Compound, Symmetry, Case, expt., Method, Remark, Result
HfTiGe2, P21/m, -, -, PBE+SOC, doubtful: it includes the strain energy of another functional's geometry, formation energy per atom -0.6 eV/atom
As1 F1 Sn2, Pmn2_1, at 1.5 GPa, -, rev-vdW-DF2, -, V/N 24 Å³/atom
WC-type NbN, -, "(10-10) biaxial strain, ε = -2.4%", unstrained NbN (P-6m2): volume 10.44 Å³/atom (diffraction), revTPSS, -, V/N 10 Å³/atom
Ir1 Pt1, R-3m, -, -, DFT (LDA), doubtful: it includes the strain energy of another functional's geometry, energy relative to the Cmmm phase -147.9 meV per atom
O4 Si1 Ti1, P6_3, using the GeSiO4 cell parameters, -, rSCAN, -, calculated band gap E_g 4.7 eV
Mg1 O5 Zr2, Cmcm, "(001) biaxial strain, ε = +0.75%", -, DFT-PBEsol, -, average electron effective mass 1.56 m_0
ferroelectric LiNbO3, R3c, -, "smallest direct gap 3.8 eV (single crystal, optical absorption)", GLLB-SC, -, calculated smallest direct gap 6.072 eV
Al2 In1 N3, Cm, -, -, DFT-PBE, -, calculated smallest direct gap 1.757 eV
ordered Rb0.5Na0.5F, R-3m, using the CsNaF2 cell parameters, -, DFT-PBE, -, lowest zone-centre optic mode frequency (negative when imaginary) 42.94 1/cm; ⟨ε_∞⟩ 1.960; long-wavelength index of refraction (isotropic average) 1.400; n_e − n_o -0.001
Ga1 In1 P1 Sb1, Pm, -, -, DFT-PBE, -, energy relative to the ordered Pmm2 structure 8.218 meV per atom
2H-MoTe2, -, "(0001) biaxial strain, ε = -1.5%", unstrained MoTe2 (P63/mmc): volume 24.96 Å³/atom (diffraction), optB88-vdW, -, V/N 26 Å³/atom
Al1 Ga1 In2 N4, P3m1, at 3 GPa, -, DFT-PBE, -, a-axis lattice constant 3.343 Å; lattice parameter c 11.00 Å; mass density 5.963 g/cm³; average nearest-neighbor distance 1.980 Å; minimum distance from Al to its nearest neighbors 1.866 Å; distance from Al to its farthest first-shell neighbor 2.003 Å
AuAg3, Cmmm, +1.2% shear strain between [010] and [100], -, DFT (LDA), -, average nearest-neighbor distance 2.829 Å; minimum distance from Au to its nearest neighbors 2.829 Å; distance from Au to its farthest first-shell neighbor 2.853 Å
Be2 C1, Fm-3m, -, -, DFT-HSE06, -, calculated band gap E_g 1.9 eV
Cd2 Mg1 Se4 Zn1, Imm2, -, -, DFT-r2SCAN, -, V/N 27 Å³/atom
Co1 Cu3, P-6m2, -, -, DFT-PBEsol, -, formation energy per atom 0.1 eV/atom